Calculations on AlGaS2Se in Cmc2_1, #36 (biaxially strained by -0.8% in the (010) plane) with HSE06+D3 yield a calculated min. direct gap of 3.471 eV, a hole eff. mass (directional harmonic avg.) of 1.051 m0, a strain energy Es of 1.444 meV per atom and a mean biaxial stress (tension positive) of -1.388 GPa. With PBEsol, we obtain for Pb2Mg2SeTe3 in P-4m2, #115 a calculated min. direct gap of 1.031 eV. Calculations on Pb7Se3Te4 in R-3m (-1.6% uniaxial strain along [0001]) with HSE06 yield a calculated min. direct gap of 1.008 eV. With HSE06+D3, we obtain for C2Cl16Si6 in P-1, #2 (pressurized to 3 GPa) a calculated min. direct gap of 5.861 eV. With HSE06, we obtain for pyrite-type tin dioxide in Pa-3, #205 a calculated min. direct gap of 2.758 eV and a hole eff. mass (directional harmonic avg.) of 1.817 m0. Measurements on SnO2 (rutile, P42/mnm) find a band gap of 3.8 eV (powder, UV-vis-NIR diffuse reflectance). Calculations on ZrSnPt2Se8 in P1 (-2% biaxial strain in the (001) plane) with HSE06 yield a calculated min. direct gap of 1.335 eV. With r2SCAN, we obtain for rock-salt calcium oxide (-3.6% (110) biaxial strain, out-of-plane dimension fixed) a calculated min. direct gap of 4.417 eV. Measurements on unstrained CaO (NaCl structure, Fm-3m) find a smallest direct gap of 6.88 eV (2 K, at X). With CAM-B3LYP, we obtain for Li2TiCl6 in P-31m, #162 (at the lattice parameters of Li2TiBr6) a calculated min. direct gap of 6.721 eV. With HSE06, we obtain for Ruddlesden-Popper Ba2ZrO4 (+3% shear, axes [001] and [100]) a calculated min. direct gap of 4.803 eV, a strain energy Es of 2.273 meV per atom and a stress in shear of 1.441 GPa. Calculations on KInC2O6 in R-3, #148 with MN15 yield a calculated min. direct gap of 8.212 eV and a median photon energy of the optical transitions of 16.31 eV. Calculations on calcium metavanadate in P-31m, #162 with TM yield a calculated min. direct gap of 1.941 eV. Calculations on HfTiS2Se2 in P2/m, #10 (at the lattice parameters of HfZrS2Se2) with HSEsol yield a calculated min. direct gap of 1.022 eV.